{"compound": "fcc copper", "system": "(110) face, film 8.8 angstroms in thickness", "method": "PET-OMAD-S (machine-learned potential)", "surface energy [J/m²]": 1.97, "experiment": "Cu (Fm-3m): mean surface energy = 1.72 J/m² (polycrystal)"}
{"compound": "Ti2SiGe", "space_group": "Pmmm", "method": "PET-MAD-S 1.6 (machine-learned potential)", "Voigt–Reuss–Hill shear modulus [GPa]": 32.96, "polycrystalline Young's modulus (Hill) [GPa]": 90.87}
{"compound": "Zr2Se3S", "space_group": "Cm", "method": "DFT-LDA", "E_form [eV/atom]": -1.49}
{"compound": "GeSi5C2", "space_group": "R3m", "method": "DFT (PBEsol)", "lattice constant a [angstrom]": 3.310, "lattice parameter c [angstrom]": 36.42, "theoretical density [g/cm^3]": 3.417, "⟨d_NN⟩ [angstrom]": 2.073, "shortest interatomic contact [angstrom]": 1.901}
{"compound": "TaSbO5", "space_group": "Pm", "system": "N atom occupying an O lattice site (next to 2 Sb), 1 in every 20 substituted", "method": "SevenNet-l3i5+D3(BJ) (machine-learned potential)", "remark": "doubtful", "substitutional energy [eV]": 4.58}
{"compound": "α-quartz germanium(IV) oxide", "space_group": "P3_121", "system": "(0001) face, film 5.6 angstroms in thickness", "method": "HSE06@PBE", "electron affinity [eV]": 5.38}
{"compound": "CrZn2Te3", "space_group": "Imm2", "system": "(010) surface, 19.8 Å film", "method": "revPBE", "work function Φ [eV]": 4.75}
{"compound": "MgZn3O4", "space_group": "Amm2", "method": "mBJ", "theoretical maximum gap around the Fermi energy [eV]": 3.040, "theoretical electronic gap between occupied and empty levels [eV]": 3.040, "experiment": "Mg0.25Zn0.75O (alloy, wurtzite, P63mc): band gap = 3.8 eV (film, 300 K, optical absorption)"}